DFT results

HSE06 run on PbO (lead(II) oxide) (#186), isolated sheet, number of layers: 2 finished: theoretical smallest direct gap = 3.046 eV, hole mass (harmonic mean over directions) = 2.983 m_e [lab value: bulk PbO (P4/nmm): smallest direct gap = 2.84 eV (300 K, optical absorption)]